crystal & symmetry & theory & volume per atom [Å3/atom] & observed \\
\hline
lithium selenoindate & R$\bar{3}$m, no. 166 & r2SCANh & 22 & - \\
Sc$_4$B$_5$C$_{11}$ & Pm, no. 6 & DFT-PBE & 9 & - \\
TiCr2 & Fd-3m & DFT (r2SCAN) & 13 & TiCr2 (P63/mmc): volume = 14.05 Å³/atom (diffraction) \\
CsAgSiCl$_6$ & P$\bar{1}$, no. 2 & r2SCAN+rVV10 & 28 & - \\
CaCu$_4$P$_2$ & P4$_2$/mnm, no. 136 & HSEsol & 14 & - \\
Ca$_2$YN$_2$ & P$\bar{3}$m1, no. 164 & DFT (r2SCAN) & 20 & - \\
K$_6$MgSi$_8$ & R$\bar{3}$c, no. 167 & DFT (r2SCAN) & 32 & - \\
CaPtO$_3$ & Cmcm, no. 63 & hybrid DFT (HSE06) & 11 & volume = 11.40 Å³/atom (diffraction) \\